Simulation summary

W3S4Se2 (No. 8), nanosheet, 1-layer
functional: LAK
calculated minimum direct energy gap: 1.995 eV

GeSb2Se4 (No. 160)
functional: HSE03
calculated minimum direct energy gap: 0.296 eV

CdMgS2 (No. 156), (11-20) facet, thickness t = 4.1 Å
functional: HSE06
calculated minimum direct energy gap: 3.928 eV

ZnCdSeTe (No. 160), (11-20) facet, thickness t = 12.7 Å
functional: PBE0+D3(BJ)-ATM
calculated minimum direct energy gap: 2.688 eV

Sr2OS (No. 166), (11-20) facet, thickness t = 5.9 Å
functional: PBE0@PBE
calculated minimum direct energy gap: 3.347 eV

TaNbO5 (P21/m), (010) surface, 9.6 Å film
functional: r²SCAN
calculated minimum direct energy gap: 2.568 eV

BAlN2 (No. 156), (11-20) facet, thickness t = 4.3 Å
functional: PBE+D4
calculated minimum direct energy gap: 1.987 eV

Fe2P-type BaCl2, (10-10) facet, thickness t = 6.9 Å
functional: PBEsol
calculated minimum direct energy gap: 5.249 eV

GaInO3 (No. 148)
functional: PBE+D3(BJ)
calculated minimum direct energy gap: 1.939 eV
lab value: GaInO3 (β-Ga2O3 type, C2/m): band gap 3.3 eV (approximate)

Zn2CdSSe2 (No. 8), (010) facet, thickness t = 6.1 Å
functional: HSE06@PBE
calculated minimum direct energy gap: 2.739 eV

NaO3Cl (No. 11), (001) facet, thickness t = 18.7 Å
functional: HSE06@PBE
calculated minimum direct energy gap: 6.806 eV

ScYN2 (No. 129), (100) facet, thickness t = 6.7 Å
functional: r²SCAN
calculated minimum direct energy gap: 1.351 eV

KSbSe2 (No. 13)
functional: HSE06@PBE
calculated minimum direct energy gap: 1.893 eV

GeBiInTe4 (No. 160), nanosheet, 1-layer
functional: PBE+rVV10L
calculated minimum direct energy gap: 0.713 eV

Bi2ScSbTe6 (No. 8), nanosheet, 1-layer
functional: HSE06
calculated minimum direct energy gap: 1.858 eV

Sb2Te3 (No. 166), nanosheet, 1-layer
functional: r²SCAN+rVV10
calculated minimum direct energy gap: 1.046 eV

diamond cubic Si (Fd-3m), (001) surface, 5.4 Å film, hydrogen-capped
functional: HSE06@PBE
calculated minimum direct energy gap: 2.738 eV
lab value: bulk Si (Fd-3m): smallest direct gap 3.43 eV (0 K, at zone centre)

h-ScN (No. 194), (11-20) facet, thickness t = 5.5 Å
functional: LAK
calculated minimum direct energy gap: 1.179 eV
lab value: bulk ScN (rock-salt, Fm-3m): smallest direct gap 2.1 eV

Na2SeO4 (No. 70), (010) facet, thickness t = 10.4 Å
functional: PBE
calculated minimum direct energy gap: 3.168 eV

cubic TaYBa2O6, (110) facet, thickness t = 11.9 Å
functional: r²SCAN
calculated minimum direct energy gap: 2.849 eV
lab value: bulk TaYBa2O6 (Fm-3m): band gap 4.6 eV (powder, diffuse reflectance)

Ge (I4/mmm), (100) surface, 10.3 Å film, hydrogen-capped
functional: LDA
calculated minimum direct energy gap: 0.625 eV

3R-MoSe2, nanosheet, 2L
functional: LDA+SOC
calculated minimum direct energy gap: 1.352 eV
lab value: bulk MoSe2 (P63/mmc): smallest direct gap 1.42 eV (bulk)

BiIn2Ag3O6 (No. 12)
functional: PBEsol0
calculated minimum direct energy gap: 3.887 eV

Ga2SeS (No. 160), nanosheet, 3L
functional: r²SCAN+rVV10
calculated minimum direct energy gap: 1.877 eV

Ga4Se3S (No. 8)
functional: r²SCAN+D3(BJ)
calculated minimum direct energy gap: 1.592 eV

Al4PAs3 (No. 8)
functional: LDA
calculated minimum direct energy gap: 1.789 eV

Bi3SbSe2Te4 (No. 8)
functional: LDA
calculated minimum direct energy gap: 0.183 eV

ZnO, (10-10) facet, thickness t = 11.2 Å
functional: HSE06@PBE
calculated minimum direct energy gap: 2.565 eV
lab value: bulk ZnO (wurtzite, P63mc): band gap 3.2 eV

Ga4PAsSb2 (No. 8), (010) facet, thickness t = 8.3 Å
functional: rSCAN
calculated minimum direct energy gap: 1.550 eV

Cd2SSe (No. 156)
functional: LDA
calculated minimum direct energy gap: 0.590 eV

Sb2Se2Te (R3m), sheet, 3 layers
functional: PBE0@PBE
calculated minimum direct energy gap: 0.653 eV

Si2CGe (No. 122), (110) facet, thickness t = 3.5 Å
functional: PBEsol
calculated minimum direct energy gap: 1.044 eV